First-principles data

CaPb9Co2 (#191) / DFT-PBEsol / volume 27.4 Å³/atom
zirconium disulphide, freestanding sheet / DFT-PBE / lowest optical phonon at the zone centre (negative if imaginary) 142.6 cm⁻¹
zinc(II) fluoride (#225) / HSE06@PBE / theoretical band gap 5.78 eV; vs experiment: ZnF2 (P42/mnm): band gap = 7.0 eV
Ge7Si5 (P3m1), -3% biaxial strain in the (10-10) plane / DFT-r2SCAN / lattice constant c 18.85 Å / density 4.365 g/cm³ / mean distance to the nearest neighbour 2.354 Å / shortest distance from Si to its first shell of neighbours 2.316 Å / longest distance from Si to its first shell of neighbours 2.390 Å / strain normal to the (10-10) plane 1.431 %
Ca3H2I4 (#139), under an applied pressure of 6 GPa / r2SCAN+rVV10 / volume 30.3 Å³/atom
CdS (P63mc) / mBJ / hole mass (harmonic mean over directions) 0.586 m_e; vs experiment: CdS (phase not stated): hole mass = 0.8 m_e (weighted average)
YGaN2 (#166) / optB86b-vdW / theoretical band gap 1.55 eV
Lu3CuS3Te2 (#189), (10-10) biaxial strain, ε_∥ = +3%, ε_⊥ = 0 / DFT-PBE / mean distance to the nearest neighbour 2.524 Å / shortest distance from Te to its first shell of neighbours 2.998 Å / longest distance from Te to its first shell of neighbours 3.019 Å
In2GaSb3 (P3m1) / revTPSS / volume 33.0 Å³/atom
Ni2CuSn (#38) / LAK / density of states within about 0.2 eV of the Fermi level 0.585 states/eV per atom
InScAlN3 (#4) / DFT-PBEsol / lowest optical phonon at the zone centre (negative if imaginary) 122.2 cm⁻¹
RhCuAl4 (#97), +3.6% strain along [001], no Poisson relaxation / DFT-PBEsol / mean distance to the nearest neighbour 2.576 Å / shortest distance from Al to its first shell of neighbours 2.576 Å / longest distance from Al to its first shell of neighbours 3.289 Å
CdZnW2O8 (#3), ε_[010] = +3%, uniaxial / HSE06@PBE / theoretical band gap 4.64 eV
tin(IV) oxide (#61) / DFT-PBEsol / shear modulus (Hill average) 72.23 GPa / Young's modulus (Hill average) 189.3 GPa / Poisson's ratio (Hill average) 0.310 / longitudinal speed of sound in a polycrystal 6.331 km/s / transverse speed of sound in a polycrystal 3.320 km/s; vs experiment: SnO2 (P42/mnm): shear modulus = 98 GPa (polycrystal, 293 K), Young's modulus = 263 GPa (298 K), Poisson's ratio = 0.29 (298 K); SnO2 (cassiterite, P42/mnm): longitudinal speed of sound = 6.95 km/s; SnO2 (rutile, P42/mnm): transverse speed of sound = 3.75 km/s (polycrystal)
W2TeO9 (#65) / DFT-PBEsol (remark: doubtful) / mean electron effective mass 0.25 m_e
BaPbGe2O6 (#123) / PBE+U (remark: doubtful) / density of states within about 0.2 eV of the Fermi level 0.032 states/eV per atom
carborundum (#44) / DFT-PBE (remark: doubtful: the gap is so narrow that the bands may be inverted) / hole mass (harmonic mean over directions) 0.470 m_e; vs experiment: SiC (6H, P63mc): hole mass = 1 m_e
CuGaSiO4 (Cc), -1.5% biaxial strain in the (001) plane / DFT-PBE / longest distance from Ga to its first shell of neighbours 1.984 Å / strain normal to the (001) plane 0.956 %
ordered TiSi0.625Ge0.375 (#6), under biaxial strain of +1% in the (001) plane / DFT-PBEsol / volume 14.8 Å³/atom
Na2In3Sn2Pb (#47) / PET-MAD-S 1.6 (machine-learned potential) / volume 26.1 Å³/atom
copper diselenide (#58), under biaxial strain of -0.8% in the (001) plane / DFT-PBEsol / volume 18.7 Å³/atom; vs experiment: unstrained CuSe2 (Pnnm): volume = 20.40 Å³/atom (diffraction)
A15 Ta3Sn / DFT-PBEsol / volume 18.2 Å³/atom; vs experiment: volume = 18.36 Å³/atom (diffraction)
FeCo2Mn (#12) / PET-OMat-S (machine-learned potential) / formation energy 0.05 eV/atom
Sn2S3Se (P3m1), +0.75% shear strain between [11-20] and [1-100] / PBE+D3 / theoretical band gap 0.52 eV